Simulation summary

Formula, Symmetry, Case, Functional, Result, measured
Hf3TaC2N2, P4/mmm, -, HSE, density of states within about 0.2 eV of the Fermi energy 0.236 states/eV per atom, -
In₃Al₂P₄As, "R3m, rhombohedral", -, optB88-vdW, calculated minimum direct band gap 1.165 eV, -
WSSe, "R3m, rhombohedral", +1% biaxial strain in the (0001) plane, B3LYP, calculated band gap Eg 1.81 eV, "WSSe (R3m): optical gap = 1.84 eV (film, 1 layer, photoluminescence band centre)"
PbHg4Te3Se2, C2/m, -, PET-MAD-S 1.6 (machine-learned potential), formation energy -0.16 eV atom⁻¹, -